formula & space group & system & functional & remark & result & measured \\
\hline
NaNCO & R3m & - & SevenNet-0 (machine-learned potential) & - & V/N 14.7 Å3/atom & volume 13.93 Å³/atom (diffraction) \\
Ca2ZnN2 & I4/mmm & under biaxial strain of -0.8% in the (001) plane & HSE06@PBE & - & calculated VBM–CBM gap 1.78 eV & unstrained Ca2ZnN2 (crystalline Ca2ZnN2, I4/mmm): band gap 1.6 eV (powder) \\
B20 CoSi & P213 & - & r2SCAN meta-GGA & - & calculated VBM–CBM gap 0.00 eV & - \\
CuAl3 & I4/mmm & - & DFT (PBEsol) & - & ρ0λ within the basal plane 5.960 10⁻¹⁶ Ω m²; ρ0 × λ (∥ c) 6.664 10⁻¹⁶ Ω m² & - \\
D022 TaAl3 & - & - & rev-vdW-DF2 & - & near-Fermi-level density of states (DOS, window half-width ≈ 0.2 eV) 0.157 states/eV per atom; average Fermi velocity 3.443 10⁵ m/s & - \\
ordered Ge0.5Si0.5C & R3m & under biaxial strain of -3.6% in the (11-20) plane & PBEsol on HSE06 bands + SOC & doubtful & mean μe in the strained plane at 300 K 661.8 cm2/V·s; one-third of the trace of the hole mobility tensor at 300 K 554.9 cm2/V·s; hole mobility at 300 K averaged over directions in the strained plane 575.8 cm2/V·s; hole mobility μ⊥ at 300 K (perpendicular to the strain plane) 513.1 cm2/V·s & - \\
CsCl-type CaPd & - & - & rSCAN & - & near-Fermi-level density of states (DOS, window half-width ≈ 0.2 eV) 0.369 states/eV per atom & - \\
ordered Mg0.5Zn0.5O & R3m & +2.25% [11-20] uniaxial strain, lateral dimensions fixed & PET-OMat-S (machine-learned potential) & - & elastic strain energy 3.851 meV/atom; uniaxial stress (+ tensile, − compressive) 4.404 GPa & - \\
AuCuAl2 & P3m1 & - & DFT (PBE) & - & calculated VBM–CBM gap 0.00 eV & - \\
CaBe2As2 & P-3m1 & - & DFT (PBEsol) & - & crystal density 3.990 g/cm³; average nearest-neighbor distance ⟨dNN⟩ 2.435 angstrom; lattice parameter a 3.852 angstrom; c-axis lattice parameter 6.735 angstrom; mean bond length between the Be site and its 4 nearest neighbours 2.318 angstrom & a = 3.876 Å (Guinier powder X-ray diffraction) \\
rock-salt GeS & Fm-3m & - & WC & - & V/N 19.1 Å3/atom & GeS (Pnma): volume 20.48 Å³/atom (diffraction) \\
ordered Sc0.5Al0.5N & P3m1 & - & DFT (PBEsol) & - & formation enthalpy -1.55 eV/atom & - \\
CaSi2 & I4/mmm & - & DFT (PBEsol) & - & crystal density 2.409 g/cm³; average nearest-neighbor distance ⟨dNN⟩ 2.447 angstrom; lattice parameter a 4.081 angstrom; c-axis lattice parameter 7.967 angstrom; mean radius of the first coordination shell around the silicon site 2.237 angstrom & CaSi2 (C12, R-3m): density 2.5 g/cm³ \\
c-BAs & - & under biaxial strain of -1.2% in the (001) plane & DFT (PBEsol) & - & K0 152 GPa & unstrained BAs (cubic, F-43m): bulk modulus 148 GPa \\
rorisite (CaFCl) & - & P = 4 GPa & r2SCAN0 & - & calculated smallest direct gap 8.246 eV & - \\
HfMoTi2N4 & P4mm & - & DFT (PBE) & - & near-Fermi-level density of states (DOS, window half-width ≈ 0.2 eV) 0.500 states/eV per atom & - \\
TaV3 & Fm-3m & - & WC & doubtful: it includes the strain energy of another functional's geometry & alloy formation energy referenced to the Im-3m phases of vanadium and tantalum 47.59 meV/atom & - \\
CaSeO4 & I41/a & - & DFT (PBEsol) & - & modulus of rigidity (Hill average) 40.86 GPa; isotropic Young's modulus in the Voigt–Reuss–Hill (VRH) scheme 105.7 GPa; c11 154.0 GPa; c12 68.88 GPa; c13 53.22 GPa & - \\
Sr2H2BrCl & P4mm & - & DFT (PBEsol) & - & aggregate shear-wave velocity VS 2.367 km s⁻¹; θD from the mean sound velocity 288.8 K & - \\
Cd2ZnTe3 & I-4m2 & - & Stillinger-Weber (force field) & - & V/N 32.0 Å3/atom & - \\
TaSiC2 & R-3m & - & r2SCAN meta-GGA & - & calculated VBM–CBM gap 0.00 eV & - \\
alpha-MgH2 & - & uniaxial [110] strain of +1% & PBE0 & - & calculated VBM–CBM gap 5.55 eV & - \\
FeSeS & P2/m & superlattice with 1/1 periodicity & DFT (PBE) & - & formation enthalpy -0.40 eV/atom & - \\
anti-CdCl2-type Cs2O & R-3m & P = 4.5 GPa & DFT-LDA & - & V/N 25.4 Å3/atom & Cs2O (R-3m) at ambient pressure: volume 33.10 Å³/atom (diffraction) \\